DFT results

W substituting for Nb in Nb3In (Pm-3n) (1 in 24) was studied in DFT-r2SCAN, where its lattice constant a equals 5.297 Å, its mean distance from the doped site to its 14 nearest neighbours equals 3.054 Å and its change in volume per atom equals -0.537 %.
S_F (site 3 of 4) in thallium indium titanium fluoride TlInTiF₆ (Cm) (1/24 substitution) was studied in DFT-HSE06, where its lattice constant a equals 9.858 Å, its lattice constant b equals 6.801 Å, its lattice constant c equals 5.243 Å and its change in volume per atom equals 7.166 %.
Within DFT-r2SCAN, MgCuAs (Pnma) is found to have a lattice constant a of 13.44 Å, a lattice constant b of 3.960 Å and a lattice constant c of 7.343 Å. Experiment gives it a = 13.46, b = 3.954, c = 7.396 Å (diffraction, on the paper's own axes).
Within DFT-r2SCAN, Te substituting for Ru in Ba2LaRuO6 (R-3) (1 in 4) (remark: not the ground state) is found to have a lattice constant a of 6.089 Å, a lattice constant c of 14.74 Å, a mean distance from the doped site to its 6 nearest neighbours of 1.933 Å and a change in volume per atom of 0.569 %.
Pb₃SnS₂Se₂ (Pmm2) was studied in DFT-r2SCAN, where its lattice constant a equals 4.254 Å, its lattice constant b equals 6.059 Å and its lattice constant c equals 8.622 Å.
Within DFT-HSE06, Te_Br in Cs₂PtCl₂Br₂ (Pmm2) (1/8 substitution) is found to have a lattice constant a of 4.835 Å, a lattice constant b of 7.784 Å, a lattice constant c of 7.785 Å, a mean distance from the doped site to its nearest neighbour of 2.521 Å and a change in volume per atom of 1.842 %.
ZrTaCSn (P-3m1) was studied in DFT-r2SCAN, where its lattice constant a equals 3.322 Å, its lattice constant c equals 14.09 Å, its density equals 9.939 g/cm³, its mean distance to the nearest neighbour equals 2.433 Å and its shortest distance between two atoms equals 2.208 Å.
Ni substituting for S (site 2 of 3) in TiS3 (P21/m) (8.33% Ni) was studied in r²SCAN+rVV10, where its lattice constant a equals 4.890 Å, its lattice constant b equals 3.428 Å, its lattice constant c equals 8.836 Å, its mean distance from the doped site to its nearest neighbour equals 2.168 Å and its change in volume per atom equals -1.098 %.
Within DFT-r2SCAN, the tin zirconium chloride SnZrCl₆ (R-3) is found to have a lattice constant a of 6.542 Å and a lattice constant c of 18.16 Å.
Within DFT-r2SCAN, Sn_Nb in L12 NbRh₃ (Sn doping level: 11.1%) is found to have a lattice constant a of 3.873 Å, a mean distance from the doped site to its 12 nearest neighbours of 2.779 Å and a change in volume per atom of 0.507 %.
Within DFT-r2SCAN, Fe_Mg in magnesium lanthanum indium nitride MgLa₂InN (P4/mmm) (1/6 substitution) is found to have a lattice constant a of 5.212 Å, a lattice constant c of 4.370 Å, a mean distance from the doped site to its 2 nearest neighbours of 1.952 Å and a change in volume per atom of -1.165 %.
Within DFT-PBEsol, Ti_V in V-Mn-Ir-Ni compound VMnIrNi (Pmmm) (1/8 substitution) (remark: doubtful) is found to have a lattice constant a of 3.589 Å, a lattice constant b of 3.666 Å, a lattice constant c of 3.673 Å, a mean distance from the doped site to its 12 nearest neighbours of 2.607 Å and a change in volume per atom of 0.632 %.
Pd_Pt in La-Ir-Pt-Ni compound La₆Ir₂PtNi (R3) (1/4 substitution) was studied in DFT-r2SCAN, where its lattice constant a equals 7.206 Å, its lattice constant c equals 19.88 Å, its mean distance from the doped site to its 7 nearest neighbours equals 3.008 Å and its change in volume per atom equals -0.082 %.
Cl substituting for S (site 5 of 5) in Cd4Zn4S5Te3 (P3m1) (1 in 15) was studied in DFT-r2SCAN, where its lattice constant a equals 4.219 Å, its lattice constant c equals 27.32 Å, its mean distance from the doped site to its 4 nearest neighbours equals 2.949 Å and its change in volume per atom equals 2.059 %.
Sr_Ba (9-fold site) in BaGe₂ (barium digermanide) (Pnma) (1/16 substitution) was studied in DFT-r2SCAN, where its lattice constant a equals 9.130 Å, its lattice constant b equals 6.832 Å, its lattice constant c equals 11.68 Å, its mean distance from the doped site to its 9 nearest neighbours equals 3.451 Å and its change in volume per atom equals -0.849 %.
Within DFT-r2SCAN, Ti₆CSb₂ (P-62m) is found to have a lattice constant a of 6.983 Å and a lattice constant c of 3.441 Å.
Within DFT-r2SCAN, As_Si (5-fold site) in yttrium iridium silicide YIrSi₃ (I4mm) (1/15 substitution) is found to have a lattice constant a of 4.194 Å, a lattice constant c of 9.793 Å, a mean distance from the doped site to its 5 nearest neighbours of 2.641 Å and a change in volume per atom of 1.078 %.
Within DFT-r2SCAN, Sn_Si in hafnon (hafnium(IV) silicate) (1/8 substitution) is found to have a lattice constant a of 6.606 Å, a lattice constant c of 6.079 Å, a mean distance from the doped site to its 4 nearest neighbours of 1.898 Å and a change in volume per atom of 2.538 %.
Within DFT-HSE06, LaVO₄ (lanthanum orthovanadate) (I4₁/a) is found to have a lattice constant a of 5.185 Å, a lattice constant c of 11.95 Å, a density of 5.250 g/cm³, a mean distance to the nearest neighbour of 1.840 Å and a shortest distance between two atoms of 1.706 Å.
the cadmium mercury zinc sulfide Cd₃Hg₄ZnS₈ (Pm) was studied in DFT-r2SCAN, where its lattice constant a equals 6.734 Å, its lattice constant b equals 4.120 Å and its lattice constant c equals 14.36 Å.
Within DFT-r2SCAN, the scandium oxide Sc₂O (I4₁/amd) is found to have a lattice constant a of 4.370 Å, a lattice constant c of 9.744 Å, a density of 3.781 g/cm³, a mean distance to the nearest neighbour of 2.192 Å and a shortest distance between two atoms of 2.192 Å.
Within r²SCAN+D3(BJ), Bi₆Sb₆O₆AsS₁₁ (Cmm2) is found to have a lattice constant a of 5.494 Å, a lattice constant b of 16.47 Å and a lattice constant c of 13.78 Å.
Cl substituting for S in Ag2In2STe3 (C2) (1 in 4) was studied in DFT-r2SCAN, where its lattice constant a equals 14.09 Å, its lattice constant b equals 6.411 Å, its lattice constant c equals 6.371 Å, its mean distance from the doped site to its 4 nearest neighbours equals 2.852 Å and its change in volume per atom equals 2.132 %.
the uranium iron silicide U₃Fe₂Si₇ (P2/m) was studied in DFT-PBEsol, where its lattice constant a equals 3.950 Å, its lattice constant b equals 3.966 Å and its lattice constant c equals 12.17 Å.